Simulation summary

Task: estimate the r2SCAN+rVV10 result for CaTi2O5 in C2.
Answer: volume 11.8 Å³ per atom

Task: estimate the BEEF-vdW result for Pb7SnTe8 in Fm-3m, cubic.
Answer: volume 36.3 Å³ per atom

Task: estimate the Tersoff (force field) result for Ge5Si3 in R3m, rhombohedral (+2.4% [11-20] uniaxial strain).
Answer: volume 21.9 Å³ per atom

Q: What does r²SCAN give for pyroxene-type BiGaO3 (-1.2% [001] uniaxial strain)?
A: The volume is 13.8 Å³ per atom.

Task: estimate the LDA result for TaAuAg in P4/nmm, tetragonal.
Answer: volume 16.6 Å³ per atom

Task: estimate the PET-OMAD-S (machine-learned potential) result for K2ScRuO6 in Fm-3m, cubic.
Answer: volume 12.4 Å³ per atom

Task: estimate the GFN1-xTB (tight binding) result for In4P3Sb in P3m1, trigonal.
Answer: volume 28.3 Å³ per atom

Task: estimate the HSEsol+SOC result for Hf2V3Pt in R-3m, rhombohedral (-1.5% [0001] uniaxial strain).
Answer: volume 15.7 Å³ per atom

Q: What does HSE12s give for Cd3Au3Ag2 in C2/m, monoclinic?
A: The volume is 18.7 Å³ per atom.

Task: estimate the optPBE-vdW result for Mo4S7Se in Cm.
Answer: volume 19.2 Å³ per atom

Task: estimate the HSE06 result for LaAuZn in P-6m2, hexagonal.
Answer: volume 23.4 Å³ per atom

Task: estimate the rigid-ion Morse (force field) result for rock-salt barium monoxide.
Answer: volume 20.8 Å³ per atom

Task: estimate the mBEEF result for rhombohedral potassium niobium oxide.
Answer: volume 13.4 Å³ per atom
In experiments on KNbO3 (P4mm), the volume is 12.98 Å³/atom (diffraction).

Q: What does HSE06 give for MnFeB2 in Amm2, orthorhombic?
A: The volume is 8.5 Å³ per atom.

Task: estimate the MACE-MPA-0 (machine-learned potential) result for MgBePH in P3m1, trigonal.
Answer: volume 12.2 Å³ per atom

Task: estimate the PBEsol result for VNb3C2N2 in P3m1, trigonal.
Answer: volume 10.4 Å³ per atom